formula & space group & case & functional & remark & result & lab value \\
\hline
Al$_2$BiIn$_2$P$_3$ & Amm2 & - & r²SCAN & - & electron effective mass m* 0.11 m_0 & - \\
Cl$_4$La$_4$SSe$_3$ & Pm & - & SevenNet-l3i5 (machine-learned potential) & - & transverse sound velocity v$_t$ of the polycrystalline aggregate 2.058 km s⁻¹; Debye temperature from elastic constants 234.5 K & - \\
rock-salt LaN & Fm-3m & - & r²SCAN & - & volume 18.6 Å³ per atom & volume = 18.30 Å³/atom (diffraction) \\
AgCuSb & F-43m & -4.5% biaxial strain in the (001) plane, other dimensions held & GGA-PBEsol & - & lowest zone-center optical phonon frequency (negative if imaginary) 128.0 cm-1 & - \\
NaSeTeY & I2$_1$2$_1$2$_1$ & - & r²SCAN & doubtful: it relaxed to a cell whose proportions differ from the given one's by over 8% & volume 33.8 Å³ per atom & - \\
AlBaInTe$_4$ & P4/nbm & - & GGA-PBEsol & - & volume 36.0 Å³ per atom & - \\
NiPt$_2$Ta & I4/mmm & - & PBEsol+DMFT & - & highest long-lived on-site d-electron moment in the paramagnetic (PM) phase 0.082 μ_B; maximum short-time (τ = 0) d-shell moment 1.015 μ_B; m*/m$_{band}$ 1.205 & - \\
Ag$_4$CaPd & F$\bar{4}$3m & -0.5% isotropic strain within the (111) plane & HSE & - & volume 19.6 Å³ per atom & - \\
Sb3As & R-3m & - & optB86b-vdW & - & volume 29.1 Å³ per atom & - \\
alpha-GeSe & Pnma & -1% uniaxial strain along [010] & HSE & - & theoretical band gap E$_g$ 1.37 eV & unstrained GeSe (Pnma): band gap = 1.0 eV (single crystal, optical absorption) \\
CaAuPdGe2 & I-4m2 & - & GGA-PBEsol & - & lowest zone-center optical phonon frequency (negative if imaginary) 29.53 cm-1 & - \\
HAlO2 & R3m & - & PBEsol on HSE06 bands + spin-orbit coupling & - & electron mobility averaged over all directions at 300 K 108.0 cm²/(V s); μ$_e$,ab (300 K) 122.3 cm²/(V s); electron mobility parallel to c at 300 K 79.37 cm²/(V s) & - \\
IrMg$_3$Si$_2$Y$_3$ & P$\bar{6}$2m & - & optB86b-vdW & - & volume 20.9 Å³ per atom & - \\
lithium indium telluride & P$\bar{3}$m1 & -1.5% uniaxial deformation along [11$\bar{2}$0] & HSE & - & volume 26.7 Å³ per atom & - \\
Ca2BiBr & R-3m & -1% uniaxial strain along [0001] & r²SCAN & without LO-TO splitting & ω$_{max}$(Γ) 200 cm-1 & - \\
BrH$_2$Lu & R$\bar{3}$m & - & HSE06+D3(BJ) & - & formation enthalpy -1.29 eV atom⁻¹ & - \\